First-principles data

Calculations on CoCO3 [R-3c] with BEEF-vdW yield a Co spin moment of 2.54 Bohr magnetons.
With r2SCAN0, we obtain for B2 CoAl [Pm-3m] a Co spin moment of 1.67 Bohr magnetons.
With LAK, we obtain for C₂CoLu [Amm2] a Co spin moment of 0.83 Bohr magnetons.
With r2SCAN+D4, we obtain for CoF2 [P42/mnm] a Co spin moment of 2.59 Bohr magnetons. Measurements on CoF2 (P42/mnm) find an ordered moment of 2.57 μB (rutile, powder, for Co, neutron diffraction).
Calculations on Heusler AlCo₂Ti [Fm-3m] with vdW-DF3-opt2 yield a Co spin moment of 0.59 Bohr magnetons. Measurements on it find an ordered moment of 0.35 μB (for Co).
Calculations on BaCoF4 [Cmc21] with PBE+D3 yield a Co spin moment of 2.49 Bohr magnetons. Experiment gives it an ordered moment of 3.4 μB (for Co, 4.7 K).
With HSE06+D3, we obtain for CdCl2-type cobalt dichloride (remark: D3 may have made this false) a Co spin moment of 2.68 Bohr magnetons. As measured, CoCl2 (R-3m) has an ordered moment of 3.1 μB (rhombohedral, for Co, neutron diffraction).
With rev-vdW-DF2, we obtain for inverse spinel cobalt ferrite [Imma] a Co spin moment of 2.35 Bohr magnetons and a Fe spin moment of 3.44 Bohr magnetons.
Calculations on Heusler Co₂SnTi [Fm-3m] with GGA-PBEsol yield a Co spin moment of 1.03 Bohr magnetons and a Ti spin moment of 0.01 Bohr magnetons. When it is measured, the ordered moment is 1.03 μB (for Co, Moment per Co).
With GGA-PBE, we obtain for Cu2CoSnS4 [I-42m] a Co spin moment of 1.94 Bohr magnetons.
With LDA, we obtain for cubic cobalt diselenide [Pa-3] a Co spin moment of 0.00 Bohr magnetons.
Calculations on columbite cobalt(II) niobate with GGA-PBE yield a Co spin moment of 2.45 Bohr magnetons.
With LDA, we obtain for hcp cobalt metal a Co spin moment of 1.56 Bohr magnetons. In experiments on it, the ordered moment is 1.71 μB (powder, for Co).
With PBE+D3, we obtain for Co₂FeSi [Fm-3m] a Co spin moment of 1.34 Bohr magnetons and a Fe spin moment of 2.73 Bohr magnetons. In the lab, it shows an ordered moment of 1.2 μB (L2_1 full Heusler, for Co, 300 K, XMCD at L2) and an ordered moment of 2.6 μB (L2_1 full Heusler, for Fe, 300 K, XMCD at L2).
With LDA, we obtain for perovskite rubidium cobalt trifluoride a Co spin moment of 2.39 Bohr magnetons. In experiments on RbCoF3 (phase not stated), the ordered moment is 3 μB (for Co, 4.2 K).
Calculations on Co2TiGa [Fm-3m] with r2SCAN+D3 yield a Co spin moment of 1.14 Bohr magnetons.
With optB88-vdW, we obtain for Co2MnSn [Fm-3m] a Co spin moment of 0.98 Bohr magnetons and a Mn spin moment of 3.15 Bohr magnetons. Measurements on it find an ordered moment of 0.75 μB (L2_1, for Co) and an ordered moment of 3.6 μB (L2_1, for Mn).
Calculations on cobalt(II,III) sulfide [Fd-3m] with HSE yield a Co spin moment of 2.45 Bohr magnetons.
Calculations on CoSc₂ [I4/mcm] with r²SCAN yield a Co spin moment of 0.90 Bohr magnetons.
Calculations on CoGa2O4 [Imma] with r2SCAN+U yield a Co spin moment of 2.59 Bohr magnetons.
Calculations on Heusler Co₂GaV with BEEF-vdW yield a Co spin moment of 0.99 Bohr magnetons and a V spin moment of 0.13 Bohr magnetons.
With PBE0, we obtain for perovskite potassium trifluorocobaltate(II) a Co spin moment of 2.65 Bohr magnetons. As measured, it has an ordered moment of 3.3 μB (perovskite, for Co).
Calculations on Al₂Co₃O₁₂Si₃ garnet with revTPSS yield a Co spin moment of 2.59 Bohr magnetons.
Calculations on double perovskite Ba₂CoO₆W with LDA yield a Co spin moment of 2.46 Bohr magnetons. Experimentally, it has an ordered moment of 2 μB (cubic double perovskite, rock-salt ordered, powder, for Co, 2 K, neutron diffraction).
Calculations on spinel CoCr2O4 [Fd-3m] with PBE+D3 (remark: D3 may have made this false) yield a Co spin moment of 2.21 Bohr magnetons and a Cr spin moment of 2.30 Bohr magnetons.
Calculations on shandite-type Co₃S₂Sn₂ with PBE0 yield a Co spin moment of 1.28 Bohr magnetons. In experiments on it, the ordered moment is 0.33 μB (rhombohedral shandite, single crystal, for Co, 10 K, SQUID hysteresis loop).
With vdW-DF2, we obtain for CdI2-type cobalt diiodide a Co spin moment of 2.40 Bohr magnetons.
Calculations on ilmenite-type cobalt metatitanate (after r2SCAN+U structural relaxation) with PBEsol with its own U and V yield a Co spin moment of 2.60 Bohr magnetons. Experiment gives CoTiO3 (R-3) an ordered moment of 3.08 μB (ilmenite, for Co, 1.5 K, neutron powder diffraction).
Calculations on CoGe₃La [I4mm] with LDA yield a Co spin moment of 0.00 Bohr magnetons.
Calculations on CdI2-type cobalt dibromide with optB86b-vdW yield a Co spin moment of 2.43 Bohr magnetons. As measured, it has an ordered moment of 2.8 μB (hexagonal, for Co, neutron diffraction).
Calculations on Co₂O₅Sr₂ [Ima2] with r²SCAN yield a Co spin moment of 2.69 Bohr magnetons and an O spin moment of 0.30 Bohr magnetons. Experimentally, it has an ordered moment of 3.12 μB (for Co, give or take 0.13, the larger of two, on the octahedral site, at 10 K, by neutron diffraction, on a powder).
Calculations on rocksalt cobaltous oxide with r²SCAN yield a Co spin moment of 2.51 Bohr magnetons. As measured, it has an ordered moment of 3.8 μB (for Co, bulk).